Calculated properties

SnPbSi [C2/m]
functional: DFT (LDA)
average volume per atom: 26.1 A^3/atom

Ag1 Si2 [I4/mcm, #140]
functional: PET-OMat-S (machine-learned potential)
average volume per atom: 17.5 A^3/atom

Ag1 Al2 Cu1 S4 [I-4, #82]
functional: PBE+D3
average volume per atom: 19.5 A^3/atom

C1 Hf1 N1 Zr1 [P3m1, #156], +2.4% [1-100] uniaxial strain
functional: PET-OMat-S (machine-learned potential)
average volume per atom: 12.6 A^3/atom

C1 Hf1 N1 V1 [R3m, #160]
functional: DFT (r2SCAN)
average volume per atom: 10.4 A^3/atom

Al4 Ba1 [I4/mmm, #139]
functional: SevenNet-l3i5 (machine-learned potential)
average volume per atom: 23.8 A^3/atom

Ga1 In1 O3 [R3c, #161], +4.5% [0001] uniaxial strain
functional: DFT (r2SCAN)
average volume per atom: 11.3 A^3/atom
measured: unstrained Ga1 In1 O3 (P63/mmc): volume = 11.42 Å³/atom (diffraction)

Fe4 Ni1 [Fmmm, #69], -1% biaxial strain parallel to (001)
functional: PET-OMat-S (machine-learned potential)
average volume per atom: 11.3 A^3/atom

C5 Hf6 [C2/m, #12], +1.6% biaxial strain parallel to (001)
functional: DFT (LDA)
average volume per atom: 13.3 A^3/atom

Hf1 Ni1 Si1 [F-43m, #216]
functional: DFT-PBEsol
average volume per atom: 15.7 A^3/atom

FeB-type TiSi [Pnma], +0.75% biaxial strain in the (001) plane
functional: DFT (r2SCAN)
average volume per atom: 14.9 A^3/atom

ordered Ga0.5Al0.5Sb [R3m, #160]
functional: DFT-PBEsol
average volume per atom: 29.0 A^3/atom

O6 Sn1 Sr2 Zr1 [Amm2, #38], under 2 GPa
functional: DFT-PBE
average volume per atom: 14.0 A^3/atom

Al4 N3 P1 [Cm, #8]
functional: MACE-MPA-0 (machine-learned potential)
average volume per atom: 12.9 A^3/atom

Al2 N1 P1 [P3m1, #156]
functional: PET-OMat-S (machine-learned potential)
average volume per atom: 15.3 A^3/atom

rock salt InN, -1.6% [001] uniaxial strain
functional: GFN1-xTB (tight binding)
average volume per atom: 14.2 A^3/atom
measured: unstrained InN (P63mc): volume = 15.39 Å³/atom (diffraction)